Simulation summary

compound	space group	system	expt.	functional	remark	calculated bandgap energy [eV]
SrSO4	I41/amd	on the lattice of CaSO4	-	HSEsol	-	8.44
NaBeSb	P4/nmm	-	-	r²SCANh	-	1.13
Ti2VAlC2	P3m1	-	-	DFT (PBEsol)	-	0.00
TiPtSn	F-43m	on the lattice of TiPtGe	-	HSE06 hybrid DFT	-	1.53
CsBiSeS	Cm	-	-	r²SCAN+D4	-	1.38
Sc4Au3In	R-3m	+1% biaxial strain in the (10-10) plane	-	HSE06 hybrid DFT	-	0.00
AuAlSSe	Pm	on the lattice of InAlSSe	-	HSE06+D3(BJ)	doubtful: a control may not isolate what it is meant to, or may not be quite as described	0.00
cristobalite-type BPO4	I-4	at 4 GPa	-	HSE06 hybrid DFT	-	9.73
GaScInN3	Imm2	-	-	HSE06 hybrid DFT	-	2.37
C3BrN	P2_1/m	-	-	RS-DDH	-	6.22
YCo2Ge2	I4/mmm	+1.5% biaxial strain in the (001) plane	-	HSE06 hybrid DFT	-	0.00
BaLi2Se2	I4/mmm	-	-	HSE06 hybrid DFT	-	2.57
KNaCdS2	I-4m2	-	-	r²SCAN+D3(BJ)	-	1.98
zircon-type LuVO4	I4_1/amd	+2% uniaxial strain along [110], other dimensions held	unstrained LuVO4 (I41/amd): band gap = 3.76 eV (optical absorption)	r2SCAN meta-GGA	-	3.32
GaAl3As2PSb	Pm	-0.5% biaxial strain in the (001) plane	-	M11	-	4.99
SrGa4O7	C2/c	+1.6% uniaxial strain along [001]	-	HSE06 hybrid DFT	-	4.38